[rev-vdW-DF2] AlN, +2.4% biaxial strain in the (0001) plane: E(ε) − E(0) = 16.10 meV atom⁻¹, mean in-plane stress σ_∥ (positive = tensile) = 9.746 GPa
[PET-MAD-S 1.6+D3(BJ) (machine-learned potential)] AlSb (space group F-43m), -3.6% biaxial strain in the (001) plane (remark: without LO-TO splitting): top zone-centre optical mode = 327 cm^-1; vs experiment: unstrained AlSb (F-43m): highest zone-centre phonon = 319 cm⁻¹ (infrared reststrahlen reflectivity)
[rVV10] monoclinic CoPS3 (space group C2/m): calculated density = 3.422 g/cc, average distance from each atom to its closest neighbor = 2.149 Å, unit-cell parameter a = 5.823 Å, unit-cell parameter b = 10.10 Å, lattice parameter c = 6.454 Å, cell angle beta (conventional cell) = 107.8 degrees; vs experiment: a = 5.901 Å (on the paper's own axes)
[PBE] MoSi2-type Hf2Cu (space group I4/mmm), on the lattice of Hf2Pd: lowest q = 0 optical phonon frequency ν_opt (minus sign if imaginary) = 110.2 cm^-1